First-principles data

formula, space group, case, method, remark, result, measured
K2AgRhH6, #164, -, PET-OMAD-S (machine-learned potential), -, shear modulus (Hill average) 13.07 GPa; Young's modulus (Hill average) 33.40 GPa; elastic constant C11 35.75 GPa; elastic constant C12 11.94 GPa; elastic constant C13 3.69 GPa; elastic constant C33 148.4 GPa, -
Ti2CuB2, #65, -, r2SCAN, -, electron-phonon coupling constant λ 0.287; electrons' mean free path at 300 K 10.01 nm, -
barium trisulfide, #63, at the lattice parameters of BaSe3, HSE06, -, calculated band gap 2.2 eV, "BaS3 (P-421m): band gap 2.51 eV (nanostructure, diffuse reflectance)"
HfCoP, #189, -, HSE06, doubtful: it includes the strain energy of another functional's geometry, formation energy -0.9 eV per atom, -